DFT-r2SCAN run on rhombohedral potassium bifluoride (KHF₂) (R3̄m) finished: E_form = -2.42 eV per atom; vs observed: KHF2 (I4/mcm): formation enthalpy = -927.7 kJ/mol (298.15 K)
PET-OMat-S (machine-learned potential) run on rhombohedral magnesium aluminate (MgAl₂O₄) (R3m), -2.4% [112̄0] uniaxial strain finished: mean atomic volume = 9.6 Å³ per atom; vs observed: unstrained MgAl2O4 (Fd-3m): volume = 9.42 Å³/atom (diffraction)
vdW-DF run on monoclinic K₃AsP₂ (C2/c), under uniaxial strain of +1.6% in the [100] direction, other dimensions fixed finished: strain energy per atom = 0.803 meV/atom, axial stress under uniaxial loading (tensile positive) = 0.450 GPa
v2-sregTM run on trigonal Zr₅Co₂SiGe₃ (P3m1) finished: magnetization M = 0.10 μB per atom
DFT-r2SCAN run on orthorhombic Br₃F (Cmc2₁) finished: directionally averaged hole effective mass (harmonic mean) = 3.346 m_e
HSE12 run on rhombohedral Pb₂ScBiO₆ (R3̄) finished: calculated direct gap E_g,dir = 3.207 eV
DFT-HSE06 run on tetragonal RuTi₃Al₄ (P4/mmm) finished: mean atomic volume = 15.3 Å³ per atom
DFT-HSE06 run on ScNiO3 (Pnma), spins alternating (001) planes finished: magnetization M = 0.00 μB per atom